First-principles data

According to LDA, Al2AsSb (space group R3m) (+1.5% shear strain between [1-100] and [0001]) (remark: without LO-TO splitting) has an ω$_{max}$(Γ) of 361 cm⁻¹.

At the PBE0 level, cubic AlP ([110]–[001] shear strain: +3.38%) shows a calculated E$_g$^dir of 4.844 eV. Experimentally, unstrained AlP (F-43m) has a smallest direct gap of 3.62 eV (experimental value from Madelung's handbook).

According to PBEsol, In2Ga3As5 (space group C2) (-3.6% uniaxial strain along [100]) has an elastic strain energy of 7.996 meV atom⁻¹ and an axial stress under uniaxial loading (tensile positive) of -2.765 GPa.

At the LAK level, Sb$_{10}$Te$_3$ (space group R-3m, rhombohedral) (+1.5% equibiaxial strain in (0001)) shows a mean density of states in a window of roughly ±0.4 eV centred on E$_F$ of 0.187 states/eV per atom.

According to MACE-MPA-0 (machine-learned potential), RuPt$_2$Ni$_2$Si$_4$ (space group P3m1, trigonal) has a formation energy from the elements of -0.28 eV atom⁻¹.

At the GFN1-xTB (tight binding) level, Ti$_4$MoC$_5$ (space group R-3m, rhombohedral) shows a mean atomic volume of 9.9 Å³ per atom.

At the LDA level, ZrHfO$_4$ (space group I-4m2, tetragonal) shows a formation energy from the elements of -3.84 eV atom⁻¹.

At the rev-vdW-DF2 level, SnHf$_3$Se$_2$Te$_6$ (space group P3m1, trigonal) shows a formation energy from the elements of -0.57 eV atom⁻¹.

According to PBE, MnS$_2$ (space group Pnnm, orthorhombic) (+1.5% equibiaxial strain in (001)) has a maximum spin magnetic moment on a single atom of 1.364 μ_B, an elastic strain energy of 5.452 meV atom⁻¹ and an average in-plane stress (σ$_{xx}$ + σ$_{yy}$)/2 (tensile > 0) of 4.142 GPa. When unstrained MnS2 (pyrite, Pa-3) is measured, the ordered moment is 5 μB (for Mn).

According to LDA, Pb$_5$HgSe$_5$Te (space group P3m1, trigonal) has a mean density of states in a window of roughly ±0.4 eV centred on E$_F$ of 0.086 states/eV per atom.

At the r²SCAN+rVV10 level, Th$_2$N$_2$BrCl (space group P2$_1$/m, monoclinic) (remark: doubtful) shows a harmonic mean of the directional hole effective masses of 1.146 m_e.

According to PET-OMAD-S+D3(BJ) (machine-learned potential), GeSnS$_3$Se (space group P3m1, trigonal) has a polycrystalline shear modulus in the Voigt-Reuss-Hill approximation of 25.92 GPa, a Hill Young's modulus E$_H$ of 65.78 GPa, an elastic stiffness c11 of 131.3 GPa, an elastic stiffness c12 of 45.21 GPa, an elastic stiffness c13 of 24.72 GPa and an elastic stiffness c33 of 44.34 GPa.

At the PBEsol level, GaAl2As3 (space group I-4m2) (on the lattice of GaAl2P3) shows a B$_0$ of 115 GPa.

According to LDA+U, Pb$_2$TiHfO$_6$ (space group P4/mmm, tetragonal) (at 4 GPa) (remark: doubtful) has an electron effective mass of 0.78 m_e.

At the MACE-MPA-0 (machine-learned potential) level, BaPbHf$_2$O$_6$ (space group P4/mmm, tetragonal) (-4.5% (001) biaxial strain, out-of-plane dimension fixed) shows an elastic strain energy of 88.58 meV atom⁻¹ and an average in-plane stress (σ$_{xx}$ + σ$_{yy}$)/2 (tensile > 0) of -24.31 GPa.

At the r2SCAN level, La4Al3FeO12 (space group Im-3m) (+1.2% biaxial strain in the (001) plane) shows a calculated energy band gap of 1.86 eV.

According to GW (G0W0@PBE), anatase HfO2 (space group I41/amd) has a calculated energy band gap of 6.38 eV. Experimentally, HfO2 (phase not stated) has a band gap of 5.6 eV.

According to PET-OMat-S (machine-learned potential), MnFeNi (space group P3m1, trigonal) (-0.75% [0001] uniaxial strain) has a mean atomic volume of 10.6 Å³ per atom.

According to PBE+D3(BJ), 1T-NbTe2 (space group P-3m1) has a mean density of states in a window of roughly ±0.2 eV centred on E$_F$ of 0.651 states/eV per atom and a Fermi-surface average of v$_F$ of 4.613 10⁵ m/s.

According to PBEsol, Pb3VN3 (space group Cmcm) (on the lattice of Ca3VN3) has a mean density of states in a window of roughly ±0.4 eV centred on E$_F$ of 0.350 states/eV per atom.

At the PET-MAD-S 1.6 (machine-learned potential) level, Nb$_8$C$_3$N$_5$ (space group Pmmm, orthorhombic) shows a formation energy from the elements of -1.00 eV atom⁻¹.

At the GFN1-xTB (tight binding) level, ZrTi$_3$O$_8$ (space group C222, orthorhombic) (remark: doubtful) shows an electron effective mass of 1.25 m_e.

According to PET-MAD-S 1.6 (machine-learned potential), HfOs$_2$ (space group P6$_3$/mmc, hexagonal) has a mean atomic volume of 16.5 Å³ per atom.

At the rev-vdW-DF2 level, Bi1 Ge1 Sb1 Te4 (space group R3m) (+1.6% equibiaxial strain in (0001)) (remark: doubtful) shows a mean density of states in a window of roughly ±0.2 eV centred on E$_F$ of 0.202 states/eV per atom.

At the LDA level, a 2D sheet of InSbSTe$_2$ shows a softest optical mode frequency at q = 0 (negative if unstable) of 13.84 cm⁻¹.

According to HSE06@PBE, La$_8$N$_4$S$_3$Se$_3$ (space group Pm, monoclinic) (-2.25% (001) biaxial strain, out-of-plane dimension fixed) has a calculated E$_g$^dir of 2.368 eV.

At the PBE level, a sheet of ZrSn3S4Se4 (remark: doubtful: the gap is so narrow that the bands may be inverted) shows an electron effective mass of 0.33 m_e.

At the PBE0 level, ScPtSb (space group F-43m, cubic) (constrained to the YPtSb lattice) shows a calculated E$_g$^dir of 1.300 eV.

According to vdW-DF2, SnIn (space group Imma, orthorhombic) (remark: doubtful: it relaxed to a cell whose proportions differ from the given one's by over 8%) has a mean atomic volume of 34.2 Å³ per atom.

At the GW (G0W0@PBE) level, ScIn$_2$GaO$_6$ (space group R3, rhombohedral) shows a calculated E$_g$^dir of 4.229 eV.

According to PBEsol, V$_2$MnSi (space group Fm-3m, cubic) (constrained to the Mo$_2$MnSi lattice) (remark: doubtful) has a calculated energy band gap of 0.00 eV.

According to r2SCAN, KAuFeF$_5$ (space group Imma, orthorhombic) has a magnetic moment of 0.00 μB per atom.